First-principles data

Ti<sub>2</sub>TcO<sub>6</sub> (Imm2) | DFT-HSE06 | theoretical min. direct gap 2.26 eV
Ba2Sr2BiSbTe (P212121) | DFT-HSE06 | theoretical min. direct gap 1.74 eV
Mg<sub>4</sub>HfN<sub>4</sub> (C2/m) | DFT-r2SCAN | theoretical min. direct gap 1.43 eV
RbK2NbSe4 (I-42m) | HSEsol | theoretical min. direct gap 2.48 eV | mass density 3.63 g/cm3
Mn<sub>3</sub>O<sub>2</sub>(OH)<sub>2</sub> (I2<sub>1</sub>3) | r2SCAN+U | theoretical min. direct gap 1.45 eV
Ni<sub>3</sub>(PO<sub>4</sub>)<sub>2</sub> (R-3m) | r2SCANh | theoretical min. direct gap 4.43 eV | mass density 4.92 g/cm3 | energy above the convex hull of competing phases 52 meV per atom [measured: Ni3(PO4)2 (P21/c): band gap 4.74 eV (powder, diffuse reflectance)]
Cu<sub>2</sub>TiO<sub>4</sub> (C2/c) | DFT-r2SCAN | theoretical min. direct gap 1.06 eV
Y2Be2[B2O6(OH)](OH)3 (P21) | DFT-HSE06 | theoretical min. direct gap 6.72 eV
ordered NiHf<sub>0.5</sub>Zr<sub>0.5</sub>S<sub>3</sub> (Fdd2) | r2SCAN+rVV10 | theoretical min. direct gap 1.19 eV
LiTi(HF<sub>2</sub>)F<sub>4</sub> (C2/c) | HSEsol | theoretical min. direct gap 6.89 eV | mass density 2.10 g/cm3 | energy above the convex hull of competing phases 5 meV per atom
CdCoS₂ (R3m, rhombohedral) | DFT-HSE06 | theoretical min. direct gap 2.78 eV
AgAlO<sub>2</sub> (I-42d) | DFT-HSE06 | theoretical min. direct gap 2.64 eV
Ca<sub>2</sub>RuO<sub>5</sub> (P2<sub>1</sub>2<sub>1</sub>2<sub>1</sub>) | DFT-r2SCAN | theoretical min. direct gap 0.47 eV
Si<sub>2</sub>ON<sub>2</sub> (Cmc2<sub>1</sub>) | DFT-HSE06 | theoretical min. direct gap 6.60 eV
BaTcO<sub>3</sub> (P6<sub>3</sub>/mmc) | DFT-HSE06 | theoretical min. direct gap 3.12 eV | mass density 6.80 g/cm3 | energy above the convex hull of competing phases 10 meV per atom
Al4GeO8 (P-4m2) | DFT-HSE06 | theoretical min. direct gap 5.81 eV | mass density 4.27 g/cm3 | energy above the convex hull of competing phases 24 meV per atom [measured: Al4GeO8 (phase not stated): density 3.63 g/cm³]